First-principles data

According to DFT-HSE06, Sr2Pt(OH)8 (P2_1/c, monoclinic) has a net spin moment of 0.00 Bohr magnetons per atom. At the DFT-r2SCAN level, Ag2Cr2O7 (P-1) shows a mean atomic volume of 13.3 A^3/atom. Experiment gives it a volume of 13.74 Å³/atom (diffraction). At the r2SCAN+rVV10 level, FeSb3O7 (P2_1, monoclinic) shows a maximum atomic magnetic moment μ_max of 3.78 Bohr magnetons, a magnetic polarization J of 0.00 T and a FM stabilisation energy against the most favourable competing order of -52 meV per magnetic atom. According to DFT-r2SCAN, YAlO3 (Pnma, orthorhombic) has a direction-averaged CLTE at 300 K (full QHA with r2SCAN) of 7.1 ppm/°C and a fraction of the positive contribution to thermal expansion canceled by modes with negative Grüneisen parameters at 300 K (r2SCAN) of 0.00 %. In the lab, it shows a linear thermal expansion coefficient of 9 10⁻⁶/K (perovskite, single crystal). At the r2SCAN+U level, Ca2FeAlO5 (Ima2, orthorhombic) shows a crystal density of 3.73 g/cm^3 and a ΔE vs. competing phases of -1 meV per atom. Experiment gives it a density of 3.77 g/cm³ (celite, 298 K). At the DFT-r2SCAN level, the Pt3Si(10-1) surface (C2/m, monoclinic) shows a work function Φ of 5.17 eV. According to DFT-r2SCAN, the La3Au4(4-3-11) surface (R-3, rhombohedral) has a surface energy of 0.88 J/m². At the DFT-r2SCAN level, Ti5O8 (P1) shows a shear modulus of 91 GPa and an elastic modulus (E) of 239 GPa.